Calculated properties

Ag2CuSn (100) surface (Pmn2_1, no. 31), d_slab = 4.6 Å by r2SCAN -> work function φ 4.44 eV
Zn2Al3 (001) surface (Immm, no. 71), d_slab = 7.1 Å by PBEsol -> work function φ 4.09 eV
FePt2Ni (Pmmm), (110) surface, 4.3 Å film by PBEsol -> work function φ 5.28 eV
Si2CGe (11-20) surface (P3m1, no. 156), d_slab = 5.3 Å by PBE -> work function φ 5.11 eV
ScVC2 (11-20) surface (R-3m, no. 166), d_slab = 6.1 Å by PBE -> work function φ 3.35 eV
TiGa3, (100)-oriented film, thickness ≈ 8 Å by r2SCAN -> work function φ 4.48 eV
C54 TiSi2 (010) surface (Fddd, no. 70), d_slab = 10.2 Å by RPBE -> work function φ 4.51 eV [measured: TiSi2 (Fddd): work function 3.95 eV]
ThCr2Si2-type BaRh2As2 (101) surface, d_slab = 11.5 Å by PBEsol -> work function φ 4.12 eV
ZrTaC2 (110) surface (P4/mmm, no. 123), d_slab = 6.8 Å by PBEsol -> work function φ 3.36 eV
ordered GaTe0.5S0.5 (R3m, no. 160), two-dimensional structure, 4 ML by rev-vdW-DF2 (remark: doubtful) -> work function φ 5.69 eV
CaGa (100) surface (Cmcm, no. 63), d_slab = 3.9 Å by PBEsol -> work function φ 2.34 eV
PdNi4 (10-11) surface (R-3m, no. 166), d_slab = 4.4 Å by PBEsol -> work function φ 4.98 eV
C (R-3m), sheet, 1 layer by r2SCAN+rVV10 (remark: doubtful) -> work function φ 4.28 eV [measured: C (P63/mmc): work function 4.8 eV (film, 7 layers, Kelvin probe force microscopy in ultra-high vacuum)]
SrCu2As2 (I4/mmm), (101) surface, 3.9 Å film by RPBE -> work function φ 4.49 eV
Co2PtPd (110) surface (Pmmm, no. 47), d_slab = 6.5 Å by PBE -> work function φ 5.07 eV
PdNiSi2 (010) surface (Pmc2_1, no. 26), d_slab = 11.7 Å by PBEsol -> work function φ 4.37 eV